Calculated properties

WC run on FeCoPd2 [Pmmm] finished: density of states within about 0.2 eV of the Fermi level = 0.998 states/eV per atom, mean Fermi velocity = 2.771 10⁵ m/s, spin polarisation near the Fermi level = -72.03 %, largest spin moment on one atom = 2.898 μB
DFT-r2SCAN run on Zr4MoHfN6 [Pm] finished: density of states within about 0.4 eV of the Fermi level = 0.315 states/eV per atom
GLLB-SC run on Mg3TeSe2 [Immm], -2% (010) biaxial strain finished: hole mass (harmonic mean over directions) = 0.470 m_e
PET-MAD-S 1.6 (machine-learned potential) run on SiGe4C3 [I-42m], +4.5% (100) biaxial strain finished: volume = 15 Å³ per atom
DFT-PBEsol run on BiTi2As [R-3m] finished: energy of formation = -0.6 eV per atom
DFT-PBEsol run on β1-ThK2F6 finished: energy of formation = -3.6 eV per atom
DFT-r2SCAN run on AuIn2 [Fm-3m], +5.4% shear strain between [001] and [110] finished: mean distance to the nearest neighbour = 2.812 Å, shortest distance from In to its first shell of neighbours = 2.812 Å, longest distance from In to its first shell of neighbours = 2.882 Å
BEEF-vdW run on W5MoN6 [P3m1], -1% biaxial strain in the (0001) plane finished: volume = 12 Å³ per atom
vdW-DF run on Sc4ZnCdGa2 [P4/mmm] finished: density of states within about 0.2 eV of the Fermi level = 0.735 states/eV per atom
DFT (LDA) run on Gd3Si2 [P4/mbm] finished: density of states within about 0.2 eV of the Fermi level = 0.959 states/eV per atom, spin polarisation near the Fermi level = -2.22 %, largest spin moment on one atom = 7.074 μB
DFT-HSE06 run on SnAl4GeTe2 [I-4] finished: mean electron mass = 0.20 electron masses
DFT-r2SCAN run on Co8NiPd [P3m1] finished: net moment = 1.5 μB per atom
DFT-r2SCAN run on GaIn5Sb6 [C222], +2% (010) biaxial strain finished: lattice constant a = 6.617 Å, lattice constant b = 19.05 Å, lattice constant c = 6.620 Å, density = 5.471 g/cm³, mean distance to the nearest neighbour = 2.790 Å, shortest distance from Sb to its first shell of neighbours = 2.707 Å
TM run on SnCsPBr6 [P312] finished: mean electron mass = 0.65 electron masses
r²SCAN-L run on CuHfSi [P63/mmc] finished: calculated band gap = 0.0 eV
DFT-r2SCAN run on Sn3Y [Pm-3m], at the lattice parameters of USn3 finished: bulk modulus = 66 GPa
DFT-HSE06 run on Zr2TiC2 [Immm] finished: bulk modulus = 177 GPa
DFT-PBEsol run on ZnMg4SSe4 [P1] finished: mean electron mass = 0.18 electron masses
DFT-r2SCAN run on Cu5Zn2Ga [I4/mmm], +3.6% uniaxial strain along [110] finished: mean transverse strain = -1.466 %
DD-RSH-CAM run on SnRb2ClBr5 [I4mm] finished: calculated smallest direct gap = 4.161 eV
r²SCAN+rVV10 run on Pd2Co3 [P4/mmm], at the lattice parameters of Co3Ni2 finished: net moment = 1.2 μB per atom
DFT-r2SCAN run on AlCo3Ag3 [R3m], spin-paired calculation finished: volume = 14 Å³ per atom
DFT-PBEsol run on manganese monotelluride (MnTe) [P63/mmc], +2% (0001) biaxial strain finished: volume = 22 Å³ per atom [experiment: unstrained MnTe (P63/mmc): volume 24.89 Å³/atom (diffraction)]
N12 run on Mn6Zr2B [Fm-3m] finished: volume = 13 Å³ per atom
GAM run on Al3GaInSb5 [Cm], +0.8% (001) biaxial strain (remark: doubtful: the gap is so narrow that the bands may be inverted) finished: hole mass (harmonic mean over directions) = 0.049 m_e
PET-OMat-S (machine-learned potential) run on In3MgCd4 [R-3m] finished: elastic constant C11 = 43.97 GPa, elastic constant C12 = 37.69 GPa, elastic constant C13 = 30.61 GPa, elastic constant C33 = 46.82 GPa, elastic constant C44 = -13.99 GPa
GLLB-SC run on cubic perovskite strontium tin oxide finished: mean electron mass = 0.26 electron masses
v2-sregTM run on BiAsTe [Pnma] (remark: doubtful) finished: mean electron mass = 0.39 electron masses
vdW-DF3-opt1 run on GaHf2N [R-3m] finished: density of states within about 0.2 eV of the Fermi level = 0.363 states/eV per atom, mean Fermi velocity = 5.093 10⁵ m/s
rev-vdW-DF2 run on MoNb2S2Se4 [P3m1] finished: lattice constant a = 3.349 Å, lattice constant c = 19.59 Å, density = 5.777 g/cm³, mean distance to the nearest neighbour = 2.543 Å, shortest distance from S to its first shell of neighbours = 2.454 Å, longest distance from S to its first shell of neighbours = 2.456 Å
DFT-PBEsol run on AlAgMg2Te4 [I-42m] finished: elastic constant C33 = 53.57 GPa, elastic constant C44 = 18.02 GPa, Poisson's ratio (Hill average) = 0.354, longitudinal speed of sound in a polycrystal = 3.646 km/s, transverse speed of sound in a polycrystal = 1.735 km/s, elastic Debye temperature = 183.9 K
DFT-HSE06 run on Pt4YCa3 [I4/mmm], uniaxial strain ε = +1.5% along [001] finished: volume = 21 Å³ per atom